Simulation summary

triclinic C₃H₆N₁₀O₃ (space group P1, no. 1), at 2 GPa / DD-r2SCANH / computed energy band gap: 3.1 eV
monoclinic Ag₂HfSe₃ (space group C2/m, no. 12), at 2 GPa / hybrid DFT (HSE06) / computed energy band gap: 1.4 eV
trigonal CsK₂F₃ (space group P3̄m1, no. 164) / DFT (r2SCAN) / average electron effective mass: 0.47 m_e
monoclinic ZrPt₂Se₆ (space group C2/m, no. 12) / DFT (r2SCAN) / average electron effective mass: 0.62 m_e
orthorhombic Cs₄Ag₂PAs (space group Amm2, no. 38), (100) biaxial strain, ε = +1.6% / optB88-vdW / computed energy band gap: 1.0 eV
orthorhombic Ca₂HfNb₃Ir₄ (space group C222, no. 21) / DFT (r2SCAN) / crystal density: 10.37 g/cm^3 / mean nearest-neighbor separation: 2.733 angstrom / unit-cell parameter a: 6.314 angstrom / cell parameter along the b axis: 10.49 angstrom / lattice parameter c: 6.316 angstrom / average Nb-site bond length (4 nearest neighbors): 2.585 angstrom
C12Cl8N4S2 (space group C2/m) / HSE06+D3(BJ) / average electron effective mass: 2.97 m_e
H3GaNF3 (space group Aem2), +1.5% biaxial strain in the (010) plane / DFT (r2SCAN) / unit-cell parameter a: 5.537 angstrom / cell parameter along the b axis: 5.396 angstrom / lattice parameter c: 9.766 angstrom / crystal density: 3.272 g/cm^3 / mean nearest-neighbor separation: 1.461 angstrom / distance from fluorine to the closest atom in its first coordination shell: 1.858 angstrom; vs measured: H3GaNF3 (Aem2): a = 5.446, b = 5.446, c = 9.866 Å (diffraction, on the paper's own axes)
orthorhombic SrBeSi (space group Pnma, no. 62) / DFT (PBEsol) / formation energy per atom: -0.2 eV atom⁻¹
rhombohedral LuRhH₆ (space group R3̄m, no. 166) / DFT (r2SCAN) / ΘD (elastic): 417.4 K
tetragonal LuSb₂O₄Cl (space group P4/mmm, no. 123) / r2SCAN+SOC / average electron effective mass: 0.27 m_e
rhombohedral MgScAlHfO₆ (space group R3, no. 146) / EV93 / average electron effective mass: 2.35 m_e
Ir3Si (space group Fm-3m) / DFT (PBEsol) / lowest q = 0 optical phonon frequency ν_opt (minus sign if imaginary): -98.29 cm-1
Cu2HgSnS4 (space group I-42m) / r2SCAN+D3(BJ) (remark: doubtful: it includes the strain energy of another functional's geometry) / formation energy per atom: -0.4 eV atom⁻¹
trigonal Ba₃P₂O₂S₆ (space group P3̄m1, no. 164) / DFT (r2SCAN) / unit-cell parameter a: 6.877 angstrom / lattice parameter c: 7.829 angstrom / crystal density: 3.616 g/cm^3 / mean nearest-neighbor separation: 2.055 angstrom
triclinic Pb₂Cd₂SnSe₅ (space group P1̄, no. 2) / hybrid DFT (HSE06) / computed energy band gap: 0.7 eV
cubic Co₃Ga (space group Pm3̄m, no. 221), (001) biaxial strain, ε = +2% / SevenNet-l3i5 (machine-learned potential) / total energy per atom referenced to zero strain: 2.112 meV atom⁻¹ / half-trace of the in-plane stress tensor (compression negative): 1.347 GPa
Au2In2Sb (space group P-3m1) / DFT (r2SCAN) / unit-cell parameter a: 4.455 angstrom / lattice parameter c: 7.017 angstrom / crystal density: 10.26 g/cm^3 / mean nearest-neighbor separation: 2.813 angstrom
trigonal PtSnMoSe₆ (space group P3m1, no. 156) / rev-vdW-DF2 / N(E) within ~0.2 eV of EF: 0.248 states/eV per atom
orthorhombic In₂AlPSb₂ (space group F222, no. 22) / DFT (PBEsol) / N(E) within ~0.2 eV of EF: 0.413 states/eV per atom
cubic TiPdPb (space group F4̄3m, no. 216) / DFT (r2SCAN) / atomic volume: 21 Å3/atom
tetragonal FeNi₆Cu (space group P4/mmm, no. 123) / DFT (PBEsol) / elastic modulus C44: 144.4 GPa / Hill-averaged Poisson ratio: 0.298 / polycrystalline longitudinal sound velocity: 6.211 km/s / S-wave velocity of the polycrystalline material: 3.329 km/s / ΘD (elastic): 504.3 K
rhombohedral Sr₂BiI (space group R3̄m, no. 166), P2/m-type order, 50% pairs of dissimilar atoms / DFT (PBEsol) / total-energy difference E − E(ordered R3̄m): 0.000 meV atom⁻¹
monoclinic Ti₄Mo₃ (space group C2/m, no. 12), (100) biaxial strain, ε = +3% / SevenNet-l3i5 (machine-learned potential) / total energy per atom referenced to zero strain: 9.914 meV atom⁻¹ / half-trace of the in-plane stress tensor (compression negative): 3.228 GPa